DFT results

zinc-blende HgSe (F-43m) by r2SCAN-L => atomic volume 30.3 Å^3/atom; vs experiment: volume 27.98 Å³/atom (diffraction)
In2Te3 (Imm2) by r²SCAN => electronic part of the relative permittivity (εel) 8.72
hcp Co by optB86b-vdW => c33 441 GPa, c44 105 GPa, c66 105 GPa; vs experiment: C33 358.1 GPa (hcp, single crystal, 298 K), C44 75.5 GPa (hcp, single crystal, 298 K), C66 70.6 GPa (hexagonal, single crystal, 298 K)
A15 Cr3Ga by HSE06 => atomic volume 15.5 Å^3/atom; vs experiment: volume 12.58 Å³/atom (diffraction)
type-I clathrate Ba4Cu3Ge20 by LDA => unit cell dimension a 10.507 Å; vs experiment: a = 10.676 Å (diffraction)
alpha-spodumene (LiAlSi2O6) by HSE06+D3 => c33 291 GPa, c44 105 GPa, c66 88.7 GPa
Ti2InC (P6_3/mmc) by r²SCAN => binding energy per atom relative to free atoms 5.63 eV/atom
GdCd4O(BO3)3 (Cm) by r2SCANh => E_form -2.24 eV/atom
monoclinic LaPO4 by rev-vdW-DF2 => c33 183 GPa, c44 46.2 GPa, c66 45.5 GPa
α-GaTe by optB88-vdW => unit cell dimension a 17.569 Å, lattice parameter b 4.155 Å, c 10.579 Å, β angle 103.84 deg; vs experiment: a = 17.404, b = 4.077, c = 10.456 Å (on the paper's own axes)
CrB-type ZrPt by revPBE => E_form -1.10 eV/atom; vs experiment: formation enthalpy -0.99 eV/atom
pyrochlore Nd2Zr2O7 by vdW-DF3-opt2 => unit cell dimension a 10.693 Å; vs experiment: a = 10.661 Å (pyrochlore)